{"compound": "PdAlO2", "space_group": "P63/mmc", "method": "DFT-PBEsol", "mean density of states in a window of roughly ±0.2 eV centred on E_F [states/eV per atom]": 0.122, "polycrystalline shear modulus in the Voigt-Reuss-Hill approximation [GPa]": 99.74, "Hill-averaged Young's modulus [GPa]": 257.3, "elastic stiffness coefficient c11 [GPa]": 341.9, "elastic stiffness coefficient c12 [GPa]": 109.1, "elastic stiffness coefficient c13 [GPa]": 85.66}
{"compound": "CoPdO2 delafossite", "system": "(0001) in-plane biaxial strain of +2.4%", "method": "r²SCAN+SOC", "mean density of states in a window of roughly ±0.2 eV centred on E_F [states/eV per atom]": 0.130, "strain-induced change in total energy [meV atom⁻¹]": 14.33, "⟨σ_∥⟩ (tension positive) [GPa]": 8.952}
{"compound": "Cu3AsSe4", "space_group": "I-42m", "method": "DFT-r2SCAN", "mean density of states in a window of roughly ±0.2 eV centred on E_F [states/eV per atom]": 0.260}
{"compound": "AlCu", "space_group": "P6/mmm, hexagonal", "method": "DFT-PBEsol", "mean density of states in a window of roughly ±0.2 eV centred on E_F [states/eV per atom]": 0.286}
{"compound": "Co4N", "space_group": "Pm-3m, cubic", "system": "+2% axial strain along [111] at fixed cross-section", "lab value": "Co4N (Pm-3m): ordered moment 1.43 μB (film, for Co, 300 K, XMCD)", "method": "WC", "mean density of states in a window of roughly ±0.2 eV centred on E_F [states/eV per atom]": 1.370, "spin polarisation near the Fermi level [%]": -80.48, "largest on-site spin moment [μ_B]": 1.922}
{"compound": "Al2Mo", "space_group": "P2/m, monoclinic", "system": "in the TiAl2 lattice", "method": "MS2", "mean density of states in a window of roughly ±0.2 eV centred on E_F [states/eV per atom]": 0.731}
{"compound": "Sn2La4Ca2CN", "space_group": "I4/mmm, tetragonal", "method": "WC", "mean density of states in a window of roughly ±0.2 eV centred on E_F [states/eV per atom]": 0.324}
{"compound": "Y3N2", "space_group": "R-3m, rhombohedral", "method": "DFT-PBEsol", "mean density of states in a window of roughly ±0.2 eV centred on E_F [states/eV per atom]": 0.650, "direction-averaged Drude plasma frequency [eV]": 2.981, "ω_p (basal plane) [eV]": 3.492, "Drude plasma frequency for light polarized along c [eV]": 1.507, "directionally averaged resistivity–mean free path product [10⁻¹⁶ Ω m²]": 18.36, "ρ_0λ within the basal plane [10⁻¹⁶ Ω m²]": 13.34}
{"compound": "Nb5TaN3", "space_group": "Cm, monoclinic", "method": "optB88-vdW", "mean density of states in a window of roughly ±0.2 eV centred on E_F [states/eV per atom]": 0.392}
{"compound": "CoRuScP2", "space_group": "I-4m2, tetragonal", "method": "MS1", "mean density of states in a window of roughly ±0.2 eV centred on E_F [states/eV per atom]": 0.364}
{"compound": "AlZnMoTi", "space_group": "Pmmm, orthorhombic", "system": "in the TiMoAuAl lattice", "method": "DFT (LDA)", "mean density of states in a window of roughly ±0.2 eV centred on E_F [states/eV per atom]": 0.563, "average electron speed at the Fermi level [10⁵ m/s]": 4.050}
{"compound": "Hf3O", "space_group": "R-3c, rhombohedral", "method": "DFT (LDA)", "mean density of states in a window of roughly ±0.2 eV centred on E_F [states/eV per atom]": 0.318}
{"compound": "AlMoW4", "space_group": "P4/mmm, tetragonal", "method": "r²SCAN+rVV10", "mean density of states in a window of roughly ±0.2 eV centred on E_F [states/eV per atom]": 0.907}
{"compound": "HfZrMoIr", "space_group": "P4mm", "method": "DFT-r2SCAN", "mean density of states in a window of roughly ±0.2 eV centred on E_F [states/eV per atom]": 0.787, "average electron speed at the Fermi level [10⁵ m/s]": 3.447}
{"compound": "InSn2N", "space_group": "R-3m, rhombohedral", "method": "HSE12s", "mean density of states in a window of roughly ±0.2 eV centred on E_F [states/eV per atom]": 0.302, "average electron speed at the Fermi level [10⁵ m/s]": 11.06}
{"compound": "AlBAsSb", "space_group": "Pmm2, orthorhombic", "system": "+4.5% strain applied along the [001] axis", "method": "DFT (LDA)", "mean density of states in a window of roughly ±0.2 eV centred on E_F [states/eV per atom]": 0.100}
{"compound": "RhHf2", "space_group": "P-3m1, trigonal", "method": "DFT-r2SCAN", "mean density of states in a window of roughly ±0.2 eV centred on E_F [states/eV per atom]": 1.399}
{"compound": "HfNiCuIn", "space_group": "F-43m", "method": "DFT-HSE06", "mean density of states in a window of roughly ±0.2 eV centred on E_F [states/eV per atom]": 0.289, "average electron speed at the Fermi level [10⁵ m/s]": 5.835, "polycrystalline shear modulus in the Voigt-Reuss-Hill approximation [GPa]": 61.81, "Hill-averaged Young's modulus [GPa]": 161.9, "elastic stiffness coefficient c11 [GPa]": 191.1, "elastic stiffness coefficient c12 [GPa]": 117.1}
{"compound": "AlNb", "space_group": "P-6m2, hexagonal", "method": "DFT-r2SCAN", "mean density of states in a window of roughly ±0.2 eV centred on E_F [states/eV per atom]": 0.591, "average electron speed at the Fermi level [10⁵ m/s]": 5.249, "polycrystalline shear modulus in the Voigt-Reuss-Hill approximation [GPa]": 63.97, "Hill-averaged Young's modulus [GPa]": 167.7, "elastic stiffness coefficient c11 [GPa]": 216.1, "elastic stiffness coefficient c12 [GPa]": 146.6}
{"compound": "cubic TaC", "system": "biaxially strained by -1.5% in the (110) plane, cell otherwise fixed", "method": "AM05", "mean density of states in a window of roughly ±0.2 eV centred on E_F [states/eV per atom]": 0.294, "average electron speed at the Fermi level [10⁵ m/s]": 9.897, "strain-induced change in total energy [meV atom⁻¹]": 13.33, "⟨σ_∥⟩ (tension positive) [GPa]": -13.64}
{"compound": "ZnAgAu2", "space_group": "P4/mmm, tetragonal", "method": "AM05", "mean density of states in a window of roughly ±0.2 eV centred on E_F [states/eV per atom]": 0.269, "average electron speed at the Fermi level [10⁵ m/s]": 10.60}
{"compound": "L12 Ni3Cr", "system": "+2% axial strain along [001] at fixed cross-section", "method": "DFT-r2SCAN", "mean density of states in a window of roughly ±0.2 eV centred on E_F [states/eV per atom]": 1.085, "average electron speed at the Fermi level [10⁵ m/s]": 2.116, "spin polarisation near the Fermi level [%]": 82.54, "largest on-site spin moment [μ_B]": 2.730, "strain-induced change in total energy [meV atom⁻¹]": 3.391, "uniaxial normal stress (compression negative) [GPa]": 4.920}
{"compound": "Au2Si", "space_group": "Fm-3m", "method": "optB88-vdW", "mean density of states in a window of roughly ±0.2 eV centred on E_F [states/eV per atom]": 0.368, "average electron speed at the Fermi level [10⁵ m/s]": 11.35}
{"compound": "ZnPdLa2As2O2", "space_group": "P-4m2, tetragonal", "system": "+1.6% axial strain along [100] at fixed cross-section", "method": "rev-vdW-DF2", "mean density of states in a window of roughly ±0.2 eV centred on E_F [states/eV per atom]": 0.452}
{"compound": "Mo2HfSiC4", "space_group": "P3m1, trigonal", "system": "in the TiMo2SiC4 lattice", "method": "r²SCAN+SOC", "mean density of states in a window of roughly ±0.2 eV centred on E_F [states/eV per atom]": 0.195}
{"compound": "Ca2O2Cl3", "space_group": "C2/m", "system": "-2% uniaxial strain along [100]", "method": "AM05", "mean density of states in a window of roughly ±0.2 eV centred on E_F [states/eV per atom]": 0.657}
{"compound": "α-ThSi2-type LaSi2", "method": "PBEsol+SOC", "mean density of states in a window of roughly ±0.2 eV centred on E_F [states/eV per atom]": 0.512}
{"compound": "V4Mo", "space_group": "R-3m", "method": "AM05", "mean density of states in a window of roughly ±0.2 eV centred on E_F [states/eV per atom]": 1.363}
{"compound": "Ni2CuTa4", "space_group": "Cmmm, orthorhombic", "method": "DFT-r2SCAN", "mean density of states in a window of roughly ±0.2 eV centred on E_F [states/eV per atom]": 0.903}
{"compound": "Pd3NaB", "space_group": "P6/mmm, hexagonal", "method": "mBEEF", "mean density of states in a window of roughly ±0.2 eV centred on E_F [states/eV per atom]": 0.210}
{"compound": "Sc4Au3In", "space_group": "R-3m", "system": "at 4.5 GPa", "method": "DFT-r2SCAN", "mean density of states in a window of roughly ±0.2 eV centred on E_F [states/eV per atom]": 0.650}
{"compound": "Si2Ge3C", "space_group": "Imm2, orthorhombic", "system": "(001) in-plane biaxial strain of +1%", "method": "SCAN", "mean density of states in a window of roughly ±0.2 eV centred on E_F [states/eV per atom]": 0.026}